DFT results

1. ordered In₀.₂₅Al₀.₇₅As (Amm2, #38): PBEsol volume 24.1 Å³/atom
2. GaB5P3As3 (P3m1): PBEsol volume 13.8 Å³/atom
3. SbBN₂ (P3m1, #156): rev-vdW-DF2 volume 13.0 Å³/atom
4. ordered Cd₀.₅Zn₀.₅Se₀.₅Te₀.₅ (P3m1, #156): RPBE volume 30.8 Å³/atom
5. YScO₃ (R32, #155): r2SCAN volume 13.1 Å³/atom
6. W₂MoO₉ (P4/mmm, #123): PBEsol volume 13.8 Å³/atom
7. ordered Sn₀.₅Si₀.₅C (P6₃mc, #186), biaxially strained by -2.4% in the (0001) plane: PBE+D3(BJ) volume 12.7 Å³/atom
8. ordered Co₂Ge₀.₅Si₀.₅ (P6̄m2, #187): PBE volume 11.1 Å³/atom
9. rock-salt RbH: PBE volume 27.7 Å³/atom; vs expt.: volume = 27.35 Å³/atom (298 K, diffraction)
10. LaTiNSe₂ (I2₁2₁2₁, #24): MACE-MPA-0 (machine-learned potential) volume 20.1 Å³/atom
11. CoNi₇Si₄ (P3̄m1, #164), pressure: 10 GPa: PBE volume 10.5 Å³/atom
12. FePd (R3̄m, #166): EAM (force field) volume 13.3 Å³/atom
13. Pb₂SnTiO₆ (P4mm, #99), -2% [100] uniaxial strain: PBEsol volume 13.1 Å³/atom
14. Cd₃In₂GeO₈ (Cm, #8): LDA volume 13.2 Å³/atom
15. GeHfO₄ (P2₁/m, #11), -1.5% [100] uniaxial strain: SevenNet-l3i5 (machine-learned potential) volume 18.0 Å³/atom; vs expt.: unstrained GeHfO4 (I41/a): volume = 10.34 Å³/atom (diffraction)
16. NbWSn₂S₈ (P3m1, #156), pressure: 6 GPa: rev-vdW-DF2 volume 18.4 Å³/atom
17. rock-salt ScN: SCAN volume 11.4 Å³/atom; vs expt.: volume = 10.94 Å³/atom (diffraction)
18. Co₂Ge (Pnma, #62), biaxially strained by +1% in the (010) plane: PET-OMat-S (machine-learned potential) volume 11.7 Å³/atom
19. AgSe (F-43m): PBE volume 26.5 Å³/atom
20. PbSnSSe (Pmm2, #25): PET-OMat-S (machine-learned potential) volume 27.7 Å³/atom
21. ZrWN₂ (P4/mmm, #123), pressure: 4.5 GPa: PBE volume 11.0 Å³/atom
22. ordered In₀.₂₅Ga₀.₇₅Te (P3m1, #156), -0.75% [11̄00] uniaxial strain: rVV10 volume 32.8 Å³/atom
23. CdO (P4₂/mnm, #136): PET-OMat-S (machine-learned potential) volume 17.9 Å³/atom; vs expt.: CdO (Fm-3m): volume = 12.94 Å³/atom (diffraction)
24. CoNi₅O₆ (P3̄m1, #164), biaxially strained by -1.2% in the (0001) plane: PET-OMat-S (machine-learned potential) volume 9.4 Å³/atom